DFT results

- rhombohedral Li2Lu2Y4N7 (space group R-3m, no. 166): DFT (r2SCAN) density 6.85 g/cc, formation energy ΔE_cp relative to the most competing phases 52 meV/atom, E_coh 5.75 eV per atom, DOS at the Fermi level 0.31 per eV per atom
- rhombohedral Pd3Tl2S2 (space group R-3m, no. 166): DFT (r2SCAN) density 9.30 g/cc, formation energy ΔE_cp relative to the most competing phases -20 meV/atom, E_coh 3.62 eV per atom, DOS at the Fermi level 0.49 per eV per atom
- tetragonal Co2Be9Al (space group P-4m2, no. 115): linear response in r²SCAN electron-phonon coupling constant λ (r2SCAN) 0.24
- In6S7 (space group P21/m): AMSET without the carriers' screening of phonons (r²SCAN's bands fitted to HSE06's, with spin-orbit coupling) fraction of hole scattering due to polar phonons in the pure crystal at 600 K 96 %, AMSET peak σS² along the most favorable axis divided by σS² along the least favorable axis at equal p-type doping and 600 K 3.8, p-type PF_max (AMSET, best axis, 600 K) 2.4 μW/(cm K²), AMSET-predicted p-type electrical conductivity at a carrier density of 10¹⁹ cm⁻³ and T = 600 K 16 S/cm, AMSET carrier mobility at a p-type doping level of 10¹⁹ cm⁻³ and T = 600 K 10 cm²/(V s)
- chalcopyrite zinc tin antimonide: HSE06+D3 net magnetization 0.0 μ_B/atom
- tetragonal CaMg3Ge4As8 (space group P-4, no. 81): r²SCAN+rVV10 density 4.12 g/cc, formation energy ΔE_cp relative to the most competing phases 106 meV/atom, E_coh 3.39 eV per atom
- rhombohedral Pt3Hf4SnS16 (space group R-3m, no. 166): r²SCAN+rVV10 net magnetization 0.0 μ_B/atom
- orthorhombic ScSbO4 (space group P2_12_12, no. 18): DFT (r2SCAN) net magnetization 0.0 μ_B/atom
- tetragonal HfTi3O8 (space group P-4m2, no. 115), gap: G0W0: G0W0@r²SCAN minimum vertical gap from one-shot GW before the excitonic correction 4.08 eV
- monoclinic zirconium(IV) oxide: DFT (r2SCAN) lattice contribution to the thermal conductivity along a at 300 K (Boltzmann transport, r2SCAN functional) 9.85 W m-1 K-1, b-axis lattice thermal conductivity at 300 K from the Boltzmann transport equation with r2SCAN 11.65 W m-1 K-1, κ_L along c at 300 K (r2SCAN-BTE) 9.04 W m-1 K-1, phonon mean free path at 50% cumulative lattice thermal conductivity at 300 K (BTE, r2SCAN) 25.1 nm, isotropic average of the lattice thermal conductivity tensor at 300 K without isotopic disorder (phonon Boltzmann equation, r2SCAN meta-GGA) 10.37 W m-1 K-1, τ_4ph⁻¹/τ_tot⁻¹ for heat-carrying modes (r2SCAN-BTE, T = 300 K) 4.4 % [measured: thermal conductivity = 7.1 W/(m K) (monoclinic, ceramic, 298 K), thermal conductivity = 7.1 W/(m K) (monoclinic, ceramic, 298 K, undoped)]
- (10-13) hexagonal V2Be3Zn surface (space group P6_3/mmc, no. 194): DFT (PBEsol) surface formation energy 2.8 J/m2
- Sc2GaGeO2 (space group P-4m2), (102) surface: DFT (PBEsol) surface formation energy 1.1 J/m2
- hexagonal WMoSe4 (space group P-6m2, no. 187): HSE06+D3 calculated electronic band gap 1.3 eV [measured: Mo0.5W0.5Se2 (monolayer, P63/mmc): optical gap = 1.63 eV (monolayer, 12 K, photoluminescence)]
- orthorhombic ScAl14N15 (space group Cmc2_1, no. 36): DFT (r2SCAN) minimum principal converse piezoelectric coefficient d with the field along the polar axis -2.9 pC/N, k²_max (thickness-shear mode) 8.6 %, highest e31,f of a substrate-clamped film 1.26 C m⁻², highest thin-film figure of merit for energy harvesting (e31,f²/ε) 16.2 GPa
- orthorhombic LaMoO3 (space group Pnma, no. 62): r²SCAN+U shear elastic modulus 68.8 GPa, Young's modulus 183 GPa
- BiSn4PTe4 (space group Cm), (201) surface: DFT (r2SCAN) surface formation energy 0.2 J/m2
- rhombohedral SrGe3Si4 (space group R-3m, no. 166): DFT (r2SCAN) shear elastic modulus 54 GPa, Young's modulus 130 GPa
- (1 0 0) half-Heusler titanium nickel stannide surface, NM calculation: DFT (r2SCAN) surface formation energy 2.0 J/m2
- wurtzite-derived Mg2PN3: Meep, on r²SCAN with the gap of HSE06 wire-grid PER at 193 nm 6.1 dB, wire-grid transmission for the passed polarisation at 193 nm 59 %
- ZnGeO3 (space group Pnma): Boltzmann equation in r²SCAN off-diagonal share of the lattice thermal conductivity at 300 K from r2SCAN Boltzmann transport 10.52 %, r2SCAN Boltzmann-transport lattice thermal conductivity anisotropy (highest/lowest direction) at 300 K 1.11, lattice thermal conductivity along the least conductive direction at 300 K (BTE, r2SCAN) 6.47 W m-1 K-1, mean phonon Γ/ω (r2SCAN, 300 K) 2.4 %, average lattice thermal conductivity at 300 K (r2SCAN) 6.94 W m-1 K-1
- monoclinic Lu2GeO5 (space group C2/c, no. 15): DD-r²SCANH with spin-orbit coupling DD-r²SCANH direct–fundamental gap difference E_g,dir − E_g 0.00 eV
- LiPt4InBi3 (space group P-6m2): DFT (r2SCAN) density 13.72 g/cc, formation energy ΔE_cp relative to the most competing phases 79 meV/atom, E_coh 4.11 eV per atom, DOS at the Fermi level 0.39 per eV per atom
- orthorhombic Ru2Ir (space group Cmcm, no. 63): DFT (PBEsol) B_0 362 GPa [measured: Ru2Ir (alloy, P63/mmc): bulk modulus = 316 GPa (X-ray diffraction in a diamond anvil cell)]
- trigonal K3NaBe2F8 (space group P-3m1, no. 164): DFT (r2SCAN) B_0 39 GPa